Simulation summary

monoclinic InGaAl₂O₆ (space group Cm); r²SCAN; formation energy -2.5 eV atom⁻¹
moncheite (platinum ditelluride), neutral vacant Pt site (Va_Pt), simulation box of 27 atoms; PBE+D3(BJ); mean density of states in a window of roughly ±0.4 eV centred on E_F 0.434 states/eV per atom
orthorhombic ordered Sn₀.₅Si₀.₅O₂ (010) surface (space group Cmmm), 9.6 Å thick film; GGA-PBE; E_vac − E_VBM 6.9 eV
orthorhombic ordered Hf₀.₂₅Zr₀.₇₅O₂ (space group Amm2); GGA-PBEsol; a-axis length 3.579 Å; lattice parameter b 7.155 Å; c-axis lattice parameter 10.33 Å; density ρ 7.285 g cm⁻³; average nearest-neighbor distance ⟨d_NN⟩ 2.071 Å; Zr–neighbour distance averaged over the 4 closest atoms 2.076 Å
AuCu2Sn (space group Cmcm), (001) surface, 6.6 Å film; PBE+D3(BJ); mean density of states in a window of roughly ±0.2 eV centred on E_F 0.377 states/eV per atom
Hf2ZrS6 (space group C2/m), sheet, 1 layer; GGA-PBE (remark: doubtful: it includes the strain energy of another functional's geometry); formation energy -1.6 eV atom⁻¹
monoclinic PdSeS (space group P2₁/c); GGA-PBE; calculated E_LUMO − E_HOMO 0.000 eV; calculated widest DOS gap near the Fermi level E_F 0.243 eV; vs experiment: PdSeS (alloy, Pbca): band gap 0.65 eV
rhombohedral ordered In₀.₈Ga₀.₂As (112̄0) surface (space group R3m), 6.4 Å thick film; GGA-PBEsol; calculated E_gap 0.3 eV; vs experiment: In0.8Ga0.2As (alloy, zinc blende, F-43m): band gap 0.55 eV (film, 77 K, photoluminescence)